Computed values

| Compound | Space group | Case | Method | Volume [Å³ per atom] | observed |
|---|---|---|---|---|---|
| CsLuMgTe3 | Cmcm | - | DFT (PBE) | 38 | - |
| tetragonal YRu2P2 | I4/mmm, No. 139 | - | DFT (r2SCAN) | 16 | - |
| Na2Rh2GaAs | P4mm | - | DFT (r2SCAN) | 20 | - |
| monoclinic SrLu2Te4 | C2/m, No. 12 | - | r²SCAN+rVV10 | 35 | - |
| monoclinic Cs4MoO4(O2) | C2, No. 5 | - | DFT (r2SCAN) | 26 | - |
| tetragonal LaNiSiN | P4/nmm, No. 129 | - | DFT (r2SCAN) | 15 | - |
| monoclinic silver tetrachloroaluminate (AgAlCl4) | P21/c, No. 14 | - | r²SCAN+rVV10 | 25 | - |
| monoclinic CsNaCdO2 | P21/c, No. 14 | - | DFT (r2SCAN) | 19 | - |
| Mn2Ni3Pt3 | R-3m | - | DFT (r2SCAN) | 13 | - |
| PbCrO3 | Pm-3m | - | DFT (r2SCAN) | 11 | - |
| cubic Ac2CoMnO6 | Fm-3m, No. 225 | - | r²SCAN+U | 12 | - |
| monoclinic Fe2Mo3N6 | Cm, No. 8 | - | DFT (r2SCAN) | 10 | - |
| tetragonal SrBiS2F | P4/nmm, No. 129 | - | r²SCAN+rVV10 | 23 | volume = 22.98 Å³/atom (300 K, diffraction) |
| MnP2O6 | C2 | - | DFT (PBE) | 15 | MnP2O6 (C2/c): volume = 12.59 Å³/atom (diffraction) |
| PdNbS2 | Pmna | - | r²SCAN+rVV10 | 19 | - |
| HgIn2Se4 | I-4 | - | r²SCAN+rVV10 | 29 | volume = 28.00 Å³/atom (diffraction) |
| Hg2GaWO6 | Imm2 | no spin | DFT (r2SCAN) | 14 | - |
| Na5AlSi2O8 | C2 | - | DFT (r2SCAN) | 12 | - |
| tetragonal RbCr2NS2 | P4/mmm, No. 123 | - | DFT (r2SCAN) | 18 | - |
| triclinic potassium dicyanamide (KC2N3) | P1, No. 1 | - | DFT (r2SCAN) | 13 | KC2N3 (P21/c): volume = 17.37 Å³/atom (diffraction) |
| LiCoFe4O8 | F-43m | - | r²SCAN+U | 11 | - |
| tetragonal PaU2Sb2N3 | P4/nmm, No. 129 | - | DFT (r2SCAN) | 20 | - |
| hexagonal Au2InGa2 | P63/mmc, No. 194 | - | DFT (r2SCAN) | 20 | - |
| cubic Ba3MnO4 | Fm-3m, No. 225 | - | DFT (r2SCAN) | 19 | - |